DFT results

When GaSe (P63mc) is measured, the band gap is 3.0 eV (film, 2 layers, 77 K, scanning tunnelling spectroscopy). At the PBE0@PBE level, a sheet of delta-GaSe (P63mc) (4 layers) shows a theoretical lowest direct band-gap energy E_dir of 2.439 eV.

When PbSe (Fm-3m) is measured, the band gap is 0.27 eV (halite). According to GGA-PBE, rocksalt lead selenide (Fm-3m, no. 225) has a theoretical band gap Eg of 0.2 eV.

According to rev-vdW-DF2, a neutral Hf vacancy (6-fold site) in Hf2S2SeTe (P3m1) (24-atom cell) (remark: doubtful: the cell, or its vacuum, may be too small for this result) has an electronic DOS in a window of about ±0.4 eV centered on the Fermi energy of 0.196 states/eV per atom.

According to HSE06@PBE, a (101)-oriented surface of defect stannite zinc indium selenide (10.5 Å thick film) has an ionisation energy of 6.4 eV.

At the optB86b-vdW level, substitutional Sb on the Sn site (Sb_Sn) (site 2 of 2) in a sheet of ordered Sn0.75Si0.25S2 (1/6 substitution) (remark: doubtful: it includes the strain energy of another functional's geometry) shows a substitution energy of 1.0 eV.

At the r²SCAN level, a neutral B interstitial in half-Heusler YNiBi (F-43m) (24-atom cell, from the pure elements) (remark: doubtful: it includes the strain energy of another functional's geometry) shows a defect formation enthalpy ΔHf of 3.9 eV.

At the r²SCAN level, neutral interstitial H (H_i) in ordered Sb2Te2.5Se0.5 (P1, no. 1) (pure-element reservoirs, 30-atom supercell) (remark: doubtful: it includes the strain energy of another functional's geometry) shows a defect formation enthalpy ΔHf of 1.1 eV.

According to MACE-MPA-0 (machine-learned potential), WGeSi (Fmm2, no. 42) has a cell volume per atom of 14 Å^3/atom.

According to MACE-MPA-0 (machine-learned potential), Ag5PS4I2 (Amm2, no. 38) has a cell volume per atom of 26 Å^3/atom.

According to r²SCAN, a (110)-oriented surface of zincblende tin carbide (H-terminated 7.1 Å slab) has an ionisation energy of 4.7 eV.

According to GGA-PBE, a (100)-oriented surface of ordered Hf0.5Ti0.5Ge0.5Si1.5 (C2, no. 5) (4.3 Å thick film) has an electronic DOS in a window of about ±0.2 eV centered on the Fermi energy of 0.612 states/eV per atom.

According to r²SCAN, substitutional Ga on the Al site (Ga_Al) in rhombohedral aluminum fluoride (1/8 substitution) (remark: doubtful) has a substitution energy of 4.1 eV.